Computed values

Compound; Symmetry; Case; Functional; Remark; Highest zone-center phonon frequency [cm-1]; measured
HfZr4Cu; P4/mmm, tetragonal; with the lattice vectors of HfZr4Ag; HSE06; without LO-TO splitting; 170; -
L12 HfPt3; Pm-3m; -0.75% biaxial strain in the (001) plane; SevenNet-0 (machine-learned potential); without LO-TO splitting; 123; -
SrCu4Sb2; R-3m, rhombohedral; with the lattice vectors of SrCu4As2; r2SCAN; without LO-TO splitting; 243; -
fluorite-type PtSn2; -; +2.4% (110) biaxial strain; HSE06; without LO-TO splitting; 146; -
FePt2Ni; P4/mmm; -1.5% uniaxial strain along [001]; HSE06; without LO-TO splitting; 250; -
Tl6MoO12; R-3, rhombohedral; -; PBEsol; without LO-TO splitting; 743; -
As2O3; P31c; -; PBEsol; without LO-TO splitting; 742; As2O3 (P21/c): highest zone-centre phonon 814 cm⁻¹ (Raman)
CaCuZnAl; R3m, rhombohedral; -; PBEsol; without LO-TO splitting; 328; -
GaAl2Sb3; Imm2, orthorhombic; -; PBEsol; without LO-TO splitting; 313; -
MgTe; P3m1; -; r2SCAN; without LO-TO splitting; 287; -
Y2MnFe3Al4C2; Fmmm, orthorhombic; -; HSE06; without LO-TO splitting; 707; -
Y3H3I2ClBr3; Cm, monoclinic; -; rVV10; without LO-TO splitting; 1107; -